1. Cr2AgS4 (Fd-3m, #227), spins tetrahedral: HSE06 hybrid DFT net magnetic moment μ 0.00 μ_B/atom
2. ScAgSe2 (P-421m, #113): SevenNet-0 (machine-learned potential) Hill shear modulus 21.28 GPa, E_VRH 56.51 GPa, elastic stiffness coefficient c11 80.59 GPa, elastic stiffness coefficient c12 41.87 GPa, elastic stiffness coefficient c13 42.97 GPa, elastic stiffness coefficient c33 75.74 GPa
3. C3H20N4S10 (Fmm2, #42), at 1.5 GPa: HSE06+D3(BJ) calculated band gap 2.50 eV
4. RuCuAl4 (P4/mmm, #123), +2.25% biaxial strain in the (001) plane: r2SCAN meta-GGA lattice strain perpendicular to the (001) planes -1.993 %
5. V2NbGa2 (P4/mbm, #127): optB88-vdW average DOS within approximately ±0.2 eV of the Fermi level 0.543 states/eV per atom
6. LiNO3 (R-3c, #167): DFT (PBEsol) lowest optical-branch frequency at the BZ center (negative for an imaginary mode) 132.4 cm⁻¹, ⟨ε∞⟩ 2.714, n_avg (long-wavelength limit, mean over directions) 1.647, birefringence (ne − no) -0.283 [observed: refractive index 1.429 (powder, at 589 nm, along c, grain immersion in white light)]
7. HfZr5S6 (P-62m, #189): r2SCAN meta-GGA ρ 5.792 g/cm³, mean NN distance 2.502 Å, a 6.328 Å, lattice constant c 6.838 Å, average of the 5 shortest interatomic distances from the S site 2.571 Å
8. La2Pt (R-3m, #166): vdW-DF3-opt1 average DOS within approximately ±0.2 eV of the Fermi level 1.176 states/eV per atom, mean Fermi speed 3.580 10⁵ m/s